First-principles data

Ga$_2$In$_3$As$_5$ (R3m, rhombohedral), ε$_{biax}$ = +1.5% in the (0001) plane by DFT-r2SCAN → volume 27 Å3/atom
B1 CsF by PET-OMAD-S (machine-learned potential) → volume 26 Å3/atom; vs measured: volume 27.11 Å³/atom (diffraction)
Sn4BN3 (Pm-3m) by mBEEF → volume 14 Å3/atom
In$_2$CaSr$_2$As$_4$ (C2/m, monoclinic) by DFT-PBEsol → volume 27 Å3/atom
Al$_4$InSb$_5$ (Cm, monoclinic) by DFT-PBEsol → volume 30 Å3/atom
Ni$_3$Sb (Pm-3m, cubic) by PET-OMat-S (machine-learned potential) → volume 13 Å3/atom; vs measured: Ni3Sb (Pmmn): volume 13.02 Å³/atom (diffraction)
CdAuAgMgCa (C222$_1$, orthorhombic) by PBEsol+D3(BJ) → volume 21 Å3/atom
SnGeSi$_6$ (Pmm2, orthorhombic), at 2 GPa by DFT-PBEsol → volume 21 Å3/atom
TiSiC$_2$ (P-4m2, tetragonal), uniaxial strain ε = +0.8% along [100] by SCAN+rVV10 → volume 12 Å3/atom
Ca2Hf3ZrIr4 (C222) by DFT-PBEsol → volume 22 Å3/atom
ZnCuRhHf (I-4m2, tetragonal) by SCAN → volume 15 Å3/atom
SnSiO$_4$ (Pmn2$_1$, orthorhombic) by DFT-r2SCAN → volume 10 Å3/atom